HISS run on InGaNSb [Pmn2₁] finished: average volume per atom = 21 Å³ per atom
vdW-DF-cx run on HfZrNi₂ [Amm2] finished: electronic density of states near the Fermi level (within about 0.2 eV) = 0.666 states/eV per atom, average vF = 3.264 10⁵ m/s
DFT-LDA run on V₄MoC₄ [I4/m] (remark: doubtful: it includes the strain energy of another functional's geometry) finished: enthalpy of formation = -0.6 eV atom⁻¹
r²SCAN run on Sc4Au3In [R-3m], +2% biaxial strain in the (10-10) plane, other dimensions held (remark: without LO-TO splitting) finished: top zone-centre optical mode = 210 1/cm
GGA-PBEsol run on Sn₄S₆SeTe [R3m] finished: min. optical phonon freq. at Γ (imag. as negative) = 48.42 1/cm
M11 run on InBiO4 [P2/c], -1.5% biaxial strain in the (001) plane finished: calculated direct band gap = 6.444 eV
r²SCAN run on antiperovskite Ca₃AuN, uniaxially strained by +1.2% along [001] finished: average volume per atom = 22 Å³ per atom; vs expt.: unstrained Ca3AuN (Pm-3m): volume = 22.42 Å³/atom (diffraction)
vdW-DF run on ZrIr₂Ga [I4/mmm], lattice fixed to that of TiIr₂Ga finished: calculated energy band gap = 0.0 eV
MACE-MPA-0 (machine-learned potential) run on LaScS2 [P4/mmm] (remark: without LO-TO splitting) finished: top zone-centre optical mode = 296 1/cm
OFR2 run on TiNbGe [I4/mmm], lattice fixed to that of TiVGe finished: electronic density of states near the Fermi level (within about 0.2 eV) = 0.457 states/eV per atom
r²SCAN run on Al₃GaSnAs₂Se [Cm] finished: orientationally averaged effective hole mass (harmonic average) = 0.452 m0, largest normal-mode wavenumber at the simulation cell's Brillouin-zone center = 361.1 1/cm, mixing enthalpy with respect to I4̄2m Ga₄SnAs₂Se and I4̄2m Al₄SnAs₂Se = -0.950 meV atom⁻¹
GGA-PBEsol run on Rb₅TlC₂O₆F₂ [Pm] finished: electron effective mass = 1.16 m0
HSE run on BeCd₃Te₄ [Amm2] finished: average volume per atom = 32 Å³ per atom
r²SCAN run on ZrCo2P2 [P-3m1], at 3 GPa (remark: without LO-TO splitting) finished: top zone-centre optical mode = 417 1/cm
GGA-PBEsol run on Hf₄CN₂ [I4/mmm] (remark: without LO-TO splitting) finished: top zone-centre optical mode = 656 1/cm
SevenNet-l3i5 (machine-learned potential) run on InGa₂N₂As [P3m1], biaxially strained by +2.4% in the (101̄0) plane finished: average volume per atom = 17 Å³ per atom
GGA-PBEsol run on HfIrCu [Cmcm], biaxially strained by +0.8% in the (010) plane finished: average volume per atom = 16 Å³ per atom
SCAN run on TaTiMoRh [P4mm] finished: electronic density of states near the Fermi level (within about 0.2 eV) = 0.466 states/eV per atom, average vF = 3.303 10⁵ m/s
r²SCAN run on GaAl₃P₄ [P3m1], lattice fixed to that of GaAl₃As₄ finished: mean NN distance = 2.454 Å, average of the 4 shortest interatomic distances from the P site = 2.458 Å
MS-PBEl run on half-Heusler TaRhSn finished: calculated energy band gap = 1.1 eV
PET-OMat-S (machine-learned potential) run on CaRhAl₄Si₂ [P4/mmm] finished: modulus of rigidity (Hill average) = 43.38 GPa, VRH-averaged elastic modulus E = 111.7 GPa, elastic stiffness c11 = 137.7 GPa, elastic stiffness c12 = 53.17 GPa, elastic stiffness c13 = 63.88 GPa, elastic stiffness c33 = 153.2 GPa
GGA-PBEsol run on InCdF3 [Pm-3m], on the lattice of InZnF3 finished: calculated direct band gap = 3.031 eV
HSEsol run on Na₂MgHgF₆ [R3], uniaxially strained by +1% along [11̄00] finished: calculated direct band gap = 4.971 eV
r²SCAN run on Cs₂MoO₂S₂ [C2/c], biaxially strained by -2.4% in the (001) plane finished: maximum distance from Cs to its first-shell neighbors = 3.069 Å, (001) out-of-plane strain = 1.653 %